Computed values

Hf$_3$S$_4$Se$_2$ (space group No. 164) (+1% biaxial strain in the (0001) plane) was studied in PBE+D3(BJ), where its length of lattice vector a equals 3.674 angstrom, its c equals 17.52 angstrom, its crystal density equals 6.662 g/cm³, its mean nearest-neighbor separation equals 2.572 angstrom, its shortest Se–neighbor distance in the first coordination shell equals 2.672 angstrom and its longest Se bond length in the first coordination shell equals 2.672 angstrom. Cu$_4$OS (space group No. 215) was studied in DFT-PBEsol, where its length of lattice vector a equals 4.541 angstrom, its crystal density equals 5.361 g/cm³, its mean nearest-neighbor separation equals 1.880 angstrom, its shortest S–neighbor distance in the first coordination shell equals 2.096 angstrom and its longest S bond length in the first coordination shell equals 2.096 angstrom. Within DFT-PBE, Al$_2$InSb$_3$ (space group No. 8) is found to have a length of lattice vector a of 23.36 angstrom, a unit cell dimension b of 4.507 angstrom, a c of 7.776 angstrom, a crystal density of 4.592 g/cm³ and a mean nearest-neighbor separation of 2.719 angstrom. Pt$_3$Se$_5$Te (space group No. 156) (+3% biaxial strain in the (0001) plane) was studied in PBE+D3(BJ), where its length of lattice vector a equals 3.938 angstrom, its c equals 13.96 angstrom, its crystal density equals 9.813 g/cm³, its mean nearest-neighbor separation equals 2.581 angstrom, its shortest Pt–neighbor distance in the first coordination shell equals 2.566 angstrom and its longest Pt bond length in the first coordination shell equals 2.646 angstrom. Mn2PI (space group R-3m) was studied in DFT-PBEsol (remark: not the ground state), where its length of lattice vector a equals 3.691 angstrom, its c equals 17.60 angstrom, its crystal density equals 6.424 g/cm³ and its mean nearest-neighbor separation equals 2.463 angstrom. LiMnSeTe (space group No. 8) (+1.5% uniaxial strain along [100]) was studied in DFT-PBEsol, where its length of lattice vector a equals 7.881 angstrom, its unit cell dimension b equals 3.299 angstrom, its c equals 8.104 angstrom, its crystal density equals 4.614 g/cm³, its mean nearest-neighbor separation equals 2.509 angstrom and its shortest Se–neighbor distance in the first coordination shell equals 2.441 angstrom. Within rev-vdW-DF2, Cd$_3$Se$_2$SnTe$_2$ (space group No. 99) (+2% biaxial strain in the (001) plane) is found to have a length of lattice vector a of 4.311 angstrom, a c of 11.80 angstrom, a crystal density of 6.582 g/cm³, a mean nearest-neighbor separation of 2.863 angstrom, a shortest Se–neighbor distance in the first coordination shell of 2.807 angstrom and a longest Se bond length in the first coordination shell of 3.049 angstrom. ordered Ta$_{0.5}$Nb$_{0.5}$Mo (space group No. 10) was studied in DFT-PBEsol, where its length of lattice vector a equals 2.794 angstrom, its unit cell dimension b equals 4.456 angstrom, its c equals 5.314 angstrom, its crystal density equals 11.85 g/cm³, its mean nearest-neighbor separation equals 2.741 angstrom and its angle between the a and c axes of the conventional cell equals 99.45 degrees. Ag$_6$InSn (space group No. 123) (-1.5% biaxial strain in the (001) plane) was studied in DFT-PBE, where its length of lattice vector a equals 4.226 angstrom, its c equals 8.559 angstrom, its crystal density equals 9.568 g/cm³, its mean nearest-neighbor separation equals 2.988 angstrom, its shortest In–neighbor distance in the first coordination shell equals 2.988 angstrom and its longest In bond length in the first coordination shell equals 2.997 angstrom. Within rev-vdW-DF2, CrMoS$_2$Se$_2$ (space group No. 156) (-1.2% biaxial strain in the (0001) plane) is found to have a length of lattice vector a of 3.145 angstrom, a c of 12.76 angstrom, a crystal density of 5.620 g/cm³, a mean nearest-neighbor separation of 2.390 angstrom, a shortest Mo–neighbor distance in the first coordination shell of 2.396 angstrom and a longest Mo bond length in the first coordination shell of 2.519 angstrom. vacancy-ordered double perovskite rubidium hexabromostannate(IV) (space group No. 225) was studied in DFT-PBEsol, where its length of lattice vector a equals 10.62 angstrom, its crystal density equals 4.261 g/cm³, its mean nearest-neighbor separation equals 2.870 angstrom, its shortest Sn–neighbor distance in the first coordination shell equals 2.617 angstrom and its longest Sn bond length in the first coordination shell equals 2.617 angstrom. Experiment gives it a = 10.678 Å (powder X-ray diffraction). rutile VO2 (space group P42/mnm) (+1% uniaxial strain along [001]) was studied in DFT-PBEsol, where its length of lattice vector a equals 4.541 angstrom, its c equals 2.844 angstrom, its crystal density equals 4.697 g/cm³, its mean nearest-neighbor separation equals 1.918 angstrom, its shortest O–neighbor distance in the first coordination shell equals 1.918 angstrom and its longest O bond length in the first coordination shell equals 1.923 angstrom. Experiment gives unstrained VO2 (VO2 (R), rutile, P42/mnm) a = 4.554, c = 2.85 Å. Experiment gives unstrained VO2 (tetragonal, P42/mnm) a density of 4.65 g/cm³ (theoretical density). GaInPSb (space group No. 25) (-1.2% biaxial strain in the (100) plane) was studied in DFT-PBE, where its length of lattice vector a equals 4.286 angstrom, its unit cell dimension b equals 4.264 angstrom, its c equals 6.050 angstrom, its crystal density equals 5.065 g/cm³, its mean nearest-neighbor separation equals 2.546 angstrom and its shortest Sb–neighbor distance in the first coordination shell equals 2.636 angstrom. Li2NbSe2 (space group P-4m2) (+2.4% biaxial strain in the (001) plane) was studied in DFT (r2SCAN), where its length of lattice vector a equals 4.270 angstrom, its c equals 5.761 angstrom, its crystal density equals 4.186 g/cm³, its mean nearest-neighbor separation equals 2.571 angstrom, its shortest Li–neighbor distance in the first coordination shell equals 2.600 angstrom and its longest Li bond length in the first coordination shell equals 2.600 angstrom. Within DFT-PBEsol, Co$_{10}$NiPd$_5$ (space group No. 6) is found to have a length of lattice vector a of 4.441 angstrom, a unit cell dimension b of 5.193 angstrom, a c of 8.244 angstrom, a crystal density of 10.31 g/cm³, a mean nearest-neighbor separation of 2.453 angstrom and an angle between the a and c axes of the conventional cell of 90.03 degrees. Within DFT-PBEsol, CNTaZr (space group No. 156) (+1.2% uniaxial strain along [1-100]) is found to have a length of lattice vector a of 3.085 angstrom, a c of 5.762 angstrom, a crystal density of 10.51 g/cm³, a mean nearest-neighbor separation of 2.255 angstrom, a shortest N–neighbor distance in the first coordination shell of 2.248 angstrom and a longest N bond length in the first coordination shell of 2.335 angstrom. Within PBE+U, BaCr$_2$O$_7$Sr$_2$ (space group No. 139) is found to have a length of lattice vector a of 3.880 angstrom and a c of 20.91 angstrom. Within DFT (r2SCAN), Hf$_5$Sc (space group No. 189) is found to have a length of lattice vector a of 5.562 angstrom, a c of 5.029 angstrom, a crystal density of 11.55 g/cm³ and a mean nearest-neighbor separation of 3.119 angstrom. Within DFT-PBEsol, YGaAl6N8 (space group C2/m) is found to have a length of lattice vector a of 9.304 angstrom, a unit cell dimension b of 4.331 angstrom, a c of 8.310 angstrom, a crystal density of 4.791 g/cm³, a mean nearest-neighbor separation of 1.993 angstrom and an angle between the a and c axes of the conventional cell of 116.4 degrees. Within DFT (r2SCAN), K$_6$O$_7$Si$_2$ (space group No. 14) (+1.6% uniaxial strain along [010]) is found to have a length of lattice vector a of 6.409 angstrom, a unit cell dimension b of 9.012 angstrom, a c of 10.80 angstrom, a crystal density of 2.619 g/cm³, a mean nearest-neighbor separation of 2.059 angstrom and a shortest Si–neighbor distance in the first coordination shell of 1.625 angstrom. Within DFT-PBEsol, vacancy-ordered double perovskite cesium hexaiodotellurate is found to have a length of lattice vector a of 11.61 angstrom, a crystal density of 4.905 g/cm³ and a mean nearest-neighbor separation of 3.193 angstrom. As measured, it has a = 11.7 Å and a density of 4.7 g/cm³ (cubic). Within DFT-PBE, niccolite (nickel monoarsenide) (-1.6% biaxial strain in the (0001) plane) is found to have a length of lattice vector a of 3.589 angstrom, a c of 5.125 angstrom, a crystal density of 7.762 g/cm³, a mean nearest-neighbor separation of 2.436 angstrom, a shortest Ni–neighbor distance in the first coordination shell of 2.436 angstrom and a longest Ni bond length in the first coordination shell of 2.563 angstrom. In experiments on unstrained NiAs (niccolite, P63/mmc), a = 3.609, c = 5.019 Å. In experiments on unstrained NiAs (niccolite, hexagonal, P63/mmc), the density is 7.77 g/cm³. BiSbSe3 (space group Pnma) was studied in DFT-PBEsol, where its length of lattice vector a equals 11.64 angstrom, its unit cell dimension b equals 4.044 angstrom, its c equals 11.43 angstrom, its crystal density equals 7.003 g/cm³ and its mean nearest-neighbor separation equals 2.731 angstrom. Within DFT-PBEsol, CdO$_6$Si$_2$Zn (space group No. 146) is found to have a length of lattice vector a of 4.848 angstrom, a c of 14.43 angstrom, a crystal density of 5.598 g/cm³ and a mean nearest-neighbor separation of 1.846 angstrom. Within DFT-PBE, AuInSn$_2$ (space group No. 225) is found to have a length of lattice vector a of 7.356 angstrom, a crystal density of 9.166 g/cm³ and a mean nearest-neighbor separation of 3.185 angstrom. Within DFT-PBEsol, CoCs$_2$F$_6$Na (space group No. 225) (-1% uniaxial strain along [111]) is found to have a length of lattice vector a of 8.639 angstrom, a crystal density of 4.757 g/cm³, a mean nearest-neighbor separation of 2.208 angstrom, a shortest Co–neighbor distance in the first coordination shell of 1.945 angstrom, a longest Co bond length in the first coordination shell of 1.945 angstrom and an average lateral strain of 0.269 %. NbS$_2$Se$_2$Ta (space group No. 156) (+1.5% biaxial strain in the (0001) plane) was studied in PBE+D3(BJ), where its length of lattice vector a equals 3.413 angstrom, its c equals 12.18 angstrom, its crystal density equals 6.705 g/cm³, its mean nearest-neighbor separation equals 2.517 angstrom, its shortest S–neighbor distance in the first coordination shell equals 2.463 angstrom and its longest S bond length in the first coordination shell equals 2.472 angstrom. Co (space group Fm-3m) (at 10 GPa) was studied in DFT-PBEsol, where its length of lattice vector a equals 3.434 angstrom, its crystal density equals 9.668 g/cm³, its mean nearest-neighbor separation equals 2.428 angstrom, its shortest Co–neighbor distance in the first coordination shell equals 2.428 angstrom, its longest Co bond length in the first coordination shell equals 2.428 angstrom and its ΔV/V equals -3.570 %. Experimentally, Co (fcc, Fm-3m) at ambient pressure has a = 3.55 Å (298 K) and a density of 8.8 g/cm³ (298 K). In5P4As (space group Imm2) (+1.5% uniaxial strain along [010]) was studied in DFT-PBE, where its length of lattice vector a equals 4.247 angstrom, its unit cell dimension b equals 21.55 angstrom, its c equals 5.952 angstrom, its crystal density equals 4.712 g/cm³, its mean nearest-neighbor separation equals 2.596 angstrom and its shortest P–neighbor distance in the first coordination shell equals 2.588 angstrom. Within DFT-PBE, Ga$_2$Si$_3$V$_6$ (space group No. 72) is found to have a length of lattice vector a of 7.573 angstrom, a unit cell dimension b of 16.25 angstrom and a c of 4.875 angstrom. gallium(III) phosphide (space group No. 166) (-0.75% biaxial strain in the (0001) plane) was studied in DFT-PBEsol, where its length of lattice vector a equals 3.799 angstrom, its c equals 19.11 angstrom, its crystal density equals 4.200 g/cm³, its mean nearest-neighbor separation equals 2.279 angstrom, its shortest Ga–neighbor distance in the first coordination shell equals 2.357 angstrom and its longest Ga bond length in the first coordination shell equals 2.446 angstrom. In the lab, unstrained GaP (zincblende, F-43m) shows a density of 4.13 g/cm³ (300 K). Within DFT-PBEsol, Ba3Si6N4O9 (space group P3) (+3% biaxial strain in the (0001) plane) is found to have a length of lattice vector a of 7.494 angstrom, a c of 6.615 angstrom, a crystal density of 4.029 g/cm³, a mean nearest-neighbor separation of 1.804 angstrom, a shortest Ba–neighbor distance in the first coordination shell of 2.666 angstrom and a longest Ba bond length in the first coordination shell of 3.107 angstrom.